HSE run on Cd1 Cl6 K4 (R-3c, no. 167), -1.5% biaxial strain in the (0001) plane finished: out-of-plane strain normal to (0001) = 0.886 %
GGA-PBEsol run on F6 Rb2 Ru1 (P-3m1, no. 164) finished: compression modulus = 25 GPa
GGA-PBEsol run on Ag1 La2 Rh3 (R-3m, no. 166) finished: ΔH_f = -0.5 eV atom⁻¹
TPSS run on Al1 Ga1 Mg4 Pd2 (P-62m, no. 189) finished: calculated band gap = 0.0 eV
r²SCAN run on Mn1 Sb2 Ti1 (P-3m1, no. 164) finished: compression modulus = 72 GPa
CHGNet 0.3.0 (machine-learned potential) run on As3 Mg2 Ni10 P1 (C2, no. 5), -1.5% biaxial strain in the (010) plane finished: average volume per atom = 13 Å³/atom
GGA-PBEsol run on Hf6PdSn (P3), on the lattice of Ti6PdSn finished: electronic DOS in a window of about ±0.4 eV centered on the Fermi energy = 0.677 states/eV per atom
GGA-PBEsol run on ordered Sr1.5Ca1.5Zn (Pmm2, no. 25) finished: ΔH_f = -0.1 eV atom⁻¹
DD-r2SCANH run on C1 S2 (Cmce, no. 64), at 0.5 GPa finished: calculated lowest direct bandgap = 5.368 eV
revM06 run on SnHBr3 (P63) finished: calculated lowest direct bandgap = 6.209 eV
r2SCAN+D3(BJ) run on Ag2 Al1 Ga1 Se6 Zn2 (P1, no. 1), -3% uniaxial strain along [010] finished: reciprocal of the direction-averaged inverse hole effective mass = 0.843 mₑ, strain energy = 4.100 meV per atom, uniaxial stress (tension positive) = -1.780 GPa
PET-OMat-S (machine-learned potential) run on V3GaC (Pm-3m) finished: aggregate compressional wave velocity V_P = 6.221 km s⁻¹, transverse elastic wave velocity in the polycrystal = 2.586 km s⁻¹, elastic-constant Debye temperature T_D = 374.4 K
HSE06+D3 run on Hf4 O4 S3 Te1 (I4mm, no. 107), I4mm order with 57% unlike pairs finished: average volume per atom = 17 Å³/atom
r2SCAN+D3(BJ) run on C6H4BrNO2 (P1, no. 1), at 2 GPa (remark: doubtful) finished: reciprocal of the direction-averaged inverse hole effective mass = 2.240 mₑ
r²SCAN run on Al3 Co1 Cu2 Li1 Nb1 Sc1 (Pm, no. 6) finished: compression modulus = 105 GPa
HSE run on Al6NP4As (P3m1), at 2 GPa finished: strong optical absorption onset E_onset at 10 μm⁻¹ = 4.221 eV, optical reflectance for 589 nm light = 22.54 %, 589 nm refractive index = 2.807, optical constant k at λ = 589 nm = 0.051, 193 nm refractive index = 2.351, optical constant k at λ = 193 nm = 3.039
r²SCAN run on Cs1 Hg1 Rb1 Te1 (P-43m, no. 215) finished: ΔH_f = -0.9 eV atom⁻¹
HSE run on ordered Hg0.25Zn0.75S (P-43m, no. 215), P-42m order finished: average volume per atom = 21 Å³/atom
PBEsol+SOC run on Mo1 O3 (P6/mmm, no. 191) finished: average volume per atom = 11 Å³/atom; vs experiment: Mo1 O3 (Pnma): volume 12.69 Å³/atom (diffraction)
r2SCAN+SOC run on Hf1 S2 Se2 V1 (P-3m1, no. 164), on the lattice of HfTaS2Se2 finished: electronic DOS in a window of about ±0.2 eV centered on the Fermi energy = 0.300 states/eV per atom, maximum spin magnetic moment on a single atom = 1.451 Bohr magnetons, maximum absolute site-resolved orbital moment m_orb = 0.041 Bohr magnetons
MACE-MPA-0 (machine-learned potential) run on Ni5CoPd3Pt (Pmm2) finished: ΔH_f = 0.0 eV atom⁻¹
OFR2 run on Cu1 In1 O6 Sn2 (R3, no. 146) (remark: doubtful: it includes the strain energy of another functional's geometry) finished: ΔH_f = -1.5 eV atom⁻¹
AM05 run on Nb1 O4 Sb1 (C2/c, no. 15) finished: calculated band gap = 2.1 eV; vs experiment: Nb1 O4 Sb1 (Pna21): band gap 3.12 eV (powder)
r²SCAN run on Ag1 F6 Hf1 (R-3, no. 148) finished: average volume per atom = 15 Å³/atom